Task: estimate the PET-MAD-S 1.6 (machine-learned potential) result for RbGaHf2O6 [P4/mmm] (at a pressure of 5 GPa).
Answer: cell volume per atom 14.1 Å³/atom

Q: What does r2SCAN give for Au3In [Pmmn] (+1.5% biaxial strain in the (001) plane)?
A: The cell volume per atom is 18.6 Å³/atom.
In experiments on unstrained Au3In (Pmmn), the volume is 17.98 Å³/atom (diffraction).

Task: estimate the r²SCAN+D3(BJ) result for TiSHCl [R3m] ((0001) plane strained biaxially by -0.8%).
Answer: cell volume per atom 14.4 Å³/atom

Task: estimate the HSE06 result for Co4P4Se3S [R3] ((11-20) plane strained biaxially by +2%).
Answer: cell volume per atom 14.4 Å³/atom

Q: What does r2SCAN give for NbRu8 [I4/mmm]?
A: The cell volume per atom is 14.1 Å³/atom.

Q: What does AM05 give for Ba2Sr2Zn [I4/mmm] (ε_[100] = +1.5%, uniaxial)?
A: The cell volume per atom is 40.6 Å³/atom.

Q: What does SevenNet-0 (machine-learned potential) give for CoPd5 [P-6m2] (+1.6% biaxial strain in the (0001) plane)?
A: The cell volume per atom is 15.2 Å³/atom.

Q: What does r2SCAN give for LaFeSn2 [Cmcm]?
A: The cell volume per atom is 25.1 Å³/atom.

Q: What does PBEsol give for AuAg3 [Pmm2]?
A: The cell volume per atom is 16.7 Å³/atom.

Task: estimate the BEEF-vdW result for Ta3NbW2C3 [P3m1].
Answer: cell volume per atom 13.5 Å³/atom

Q: What does r2SCAN give for LiBrF6 [R-3m]?
A: The cell volume per atom is 16.0 Å³/atom.

Q: What does r2SCAN give for Cs2NaSbO4 [I-4]?
A: The cell volume per atom is 21.7 Å³/atom.

Task: estimate the PET-OMAD-S (machine-learned potential) result for Sc4Bi3Se [Cmmm] (at a pressure of 3 GPa).
Answer: cell volume per atom 23.5 Å³/atom

Task: estimate the r2SCAN result for Ba2CdP2 [Cmc21].
Answer: cell volume per atom 30.8 Å³/atom

Task: estimate the r²SCAN+SOC result for YRu12B6 [R-3m].
Answer: cell volume per atom 12.3 Å³/atom

Task: estimate the r2SCAN result for Mg6SnSiO2 [P4/mmm].
Answer: cell volume per atom 15.4 Å³/atom